First-principles data

GGA-PBEsol run on pucherite (BiO4V) finished: average volume per atom = 13.1 Å3/atom [lab value: volume 13.44 Å³/atom (diffraction)]